Simulation summary

When TaAg2AsO6 (#2) is calculated with SevenNet-l3i5 (machine-learned potential), the average volume per atom is 15 Å3/atom.
We ran DFT (LDA) on Zr5NbN6 (#123) and found that its average volume per atom is 11 Å3/atom.
When Ag3WNbTa (#6) is calculated with SG4, the average volume per atom is 17 Å3/atom.
We ran DFT-HSE06 on RuB2-type osmium diboride (at 1.5 GPa) and found that its average volume per atom is 9 Å3/atom. In experiments on OsB2 (Pmmn) at ambient pressure, the volume is 9.18 Å³/atom (diffraction).
We ran DFT-r2SCAN on CdMg3Te3S (#160) and found that its average volume per atom is 31 Å3/atom.
We ran vdW-DF on Al4CaSrO8 (#6) and found that its average volume per atom is 11 Å3/atom.
When β-cristobalite AlPO4 (F-43m) is calculated with DFT-r2SCAN, the average volume per atom is 17 Å3/atom. In the lab, AlPO4 (P3121) shows a volume of 12.86 Å³/atom (diffraction).
When AlPdTi (#194) (-1% biaxial strain in the (0001) plane) is calculated with DFT-r2SCAN, the average volume per atom is 15 Å3/atom.
We ran PET-OMAD-S (machine-learned potential) on Sr6SiGeO2 (#44) and found that its average volume per atom is 25 Å3/atom.
When Mg4Ba3O7 (#71) is calculated with SevenNet-0 (machine-learned potential), the average volume per atom is 17 Å3/atom.
When BiAgLi2Br6 (#146) is calculated with MACE-MPA-0 (machine-learned potential), the average volume per atom is 29 Å3/atom.
We ran optB88-vdW on VIr3 (Pm-3m) (+1.5% uniaxial strain along [001]) and found that its average volume per atom is 14 Å3/atom. In experiments on unstrained VIr3 (Pm-3m), the volume is 13.83 Å³/atom (diffraction).
When copper(II) oxide (CuO) (#156) is calculated with DFT-HSE06, the average volume per atom is 11 Å3/atom. Experimentally, CuO (C2/c) has a volume of 10.13 Å³/atom (diffraction).
We ran MACE-MPA-0 (machine-learned potential) on AlV3 (#123) (-2.4% biaxial strain in the (100) plane) and found that its average volume per atom is 14 Å3/atom.
When In4NP3 (#8) is calculated with DFT-r2SCAN, the average volume per atom is 23 Å3/atom.
When SiGe2 (#44) is calculated with DFT-PBEsol, the average volume per atom is 22 Å3/atom.
When Y3LaSb2Se2 (#6) (-1% biaxial strain in the (100) plane) is calculated with DFT-PBEsol, the average volume per atom is 27 Å3/atom.
We ran DFT-PBEsol on ZnHf2N (#194) (at 4.5 GPa) and found that its average volume per atom is 15 Å3/atom.
When Ru4Mo3V (#187) is calculated with OFR2, the average volume per atom is 14 Å3/atom.
We ran AM05 on SnRb2F2Cl4 (#12) and found that its average volume per atom is 26 Å3/atom.
We ran PBEsol+U+D3(BJ)-ATM on Mg6ZrO8 (Fm-3m) and found that its average volume per atom is 10 Å3/atom.
We ran B1WC on tantalum monophosphide (TaP) (#109) and found that its average volume per atom is 15 Å3/atom.
When Cs2PtCl2Br2 (Pmm2) is calculated with rev-vdW-DF2, the average volume per atom is 39 Å3/atom.
We ran TM on L12 Ni3Mn (+0.8% biaxial strain in the (001) plane) and found that its average volume per atom is 11 Å3/atom. In the lab, unstrained Ni3Mn (Pm-3m) shows a volume of 11.60 Å³/atom (diffraction).